At the HSE06 level, orthorhombic Sn$_{4}$Ba$_{8}$S$_{15}$ (Pca2$_{1}$, orthorhombic) (geometry optimized at the r²SCAN+rVV10 level) shows a computed smallest direct gap of 2.86 eV. Measurements on it find a band gap of 2.31 eV (orthorhombic).
At the r2SCAN-L level, sulvanite VCu$_{3}$S$_{4}$ shows a computed smallest direct gap of 1.41 eV.
According to HSE06+D3, orthorhombic CuSe$_{3}$Br (Pmna, orthorhombic) has a computed smallest direct gap of 1.91 eV.
According to G0W0@r2SCAN, Na2ZnSn2S6 (Fdd2) (on the r2SCAN+rVV10 structure) has a computed smallest direct gap of 3.41 eV. When it is measured, the band gap is 2.71 eV (orthorhombic).
At the DD-r2SCANH with spin-orbit coupling level, B2 CsBr (geometry optimized at the r²SCAN+rVV10 level) shows a computed smallest direct gap of 7.28 eV. When it is measured, the band gap is 7.3 eV.
At the evGW0 level, HgIn2S4 (Fd-3m) (on the r2SCAN structure) shows a computed smallest direct gap of 1.83 eV. As measured, it has a smallest direct gap of 1.75 eV (optical reflection).
At the PBEsol level, alpha-CaB$_{4}$O$_{7}$ shows a computed smallest direct gap of 5.70 eV.
At the HSEsol level, BaZnOS (Cmcm) shows a computed smallest direct gap of 3.70 eV.
At the r2SCANh level, NiPS3 (C2/m) (on the r2SCAN+rVV10 structure) shows a computed smallest direct gap of 2.73 eV. In experiments on it, the optical gap is 1.8 eV (roughly, the onset of absorption above weak d–d peaks, between 10 and 400 K, by spectroscopic ellipsometry, on a single crystal).
According to vdW-DF3-opt2, CdIn2S4 (Fd-3m) has a computed smallest direct gap of 1.16 eV. As measured, it has a smallest direct gap of 2.5 eV (300 K, reflectivity).
According to SCAN, scheelite LuLiF$_{4}$ has a computed smallest direct gap of 7.96 eV. When it is measured, the band gap is 10.4 eV (scheelite, single crystal).
At the HSE06+D3 level, hexagonal Ta$_{4}$CaO$_{11}$ (P6$_{3}$22, hexagonal) shows a computed smallest direct gap of 5.30 eV. Measurements on it find a band gap of 4.4 eV (powder).
At the HSE06 with spin-orbit coupling level, KSbSe2 (P-1) (on the r2SCAN+rVV10 structure) shows a computed smallest direct gap of 2.08 eV.
According to QSGW, α-Mg$_{3}$Sb$_{2}$ (geometry optimized at the r²SCAN+rVV10 level) has a computed smallest direct gap of 2.23 eV.
According to HSEsol, tetragonal Fe$_{2}$SrAs$_{2}$ (I4/mmm, tetragonal) has a computed smallest direct gap of 0.52 eV.
According to optB86b-vdW, Li2ZrF6 (P-31m) has a computed smallest direct gap of 6.89 eV.
According to HISS, enargite-type Cu$_{3}$PS$_{4}$ (r2SCAN-optimized structure) has a computed smallest direct gap of 2.90 eV.
According to HISS, cubic BAs (r2SCAN-optimized structure) has a computed smallest direct gap of 4.54 eV. Experimentally, it has a smallest direct gap of 4.12 eV (zinc blende, 300 K, spectroscopic ellipsometry).
At the HSE06+D3 level, monoclinic InCl$_{3}$ (C2/m, monoclinic) shows a computed smallest direct gap of 5.05 eV.
According to SCAN, monoclinic InSb$_{2}$S$_{4}$Cl (C2/m, monoclinic) has a computed smallest direct gap of 1.76 eV. Experimentally, it has a band gap of 1.8 eV (UV-vis diffuse reflectance).
At the r2SCAN0 level, orthorhombic MgCs$_{2}$Ge$_{3}$Se$_{8}$ (P2$_{1}$2$_{1}$2$_{1}$, orthorhombic) (geometry optimized at the r²SCAN+rVV10 level) shows a computed smallest direct gap of 3.36 eV. When it is measured, the band gap is 2.04 eV (orthorhombic).
At the HSE06+D3 level, pyrochlore Ti$_{2}$Y$_{2}$O$_{7}$ (Fd$\bar{3}$m, cubic) shows a computed smallest direct gap of 4.61 eV.
According to G0W0@r2SCAN, cubic CsSnCl3 (Pm-3m) (on the r2SCAN+rVV10 structure) has a computed smallest direct gap of 1.87 eV. Experimentally, it has a band gap of 2.83 eV (cubic perovskite, powder, 300 K, UV-visible diffuse reflectance).
According to PBE0, orthorhombic WBi$_{2}$O$_{6}$ (Pca2$_{1}$, orthorhombic) has a computed smallest direct gap of 4.29 eV.
At the r2SCAN-L level, TlAsSe2 (P21/c) shows a computed smallest direct gap of 1.23 eV.
At the HSE06 level, triclinic InTlP$_{2}$Se$_{6}$ (P$\bar{1}$, triclinic) (geometry optimized at the r²SCAN+rVV10 level) (remark: it relaxed far from the starting structure) shows a computed smallest direct gap of 2.35 eV.
At the DD-RSH-CAM with spin-orbit coupling level, orthorhombic VCuRb$_{2}$S$_{4}$ (Fddd, orthorhombic) (geometry optimized at the r²SCAN+rVV10 level) shows a computed smallest direct gap of 3.75 eV.
According to r2SCANh, Ba6BiB3S12 (P21/c) has a computed smallest direct gap of 3.54 eV.
At the PBEsol level, Ba3Zr2S7 (P42/mnm) shows a computed smallest direct gap of 0.82 eV. As measured, it has a band gap of 1.28 eV (single crystal, 295 K, photoluminescence peak).
At the HSEsol level, lakargiite (ZrCaO$_{3}$) shows a computed smallest direct gap of 5.67 eV.
At the r2SCAN, corrected for spin-orbit coupling level, RbBiGeS4 (P21/c) shows a computed smallest direct gap of 1.99 eV.
According to HSE06, monoclinic InBr$_{3}$ (C2/m, monoclinic) has a computed smallest direct gap of 4.04 eV.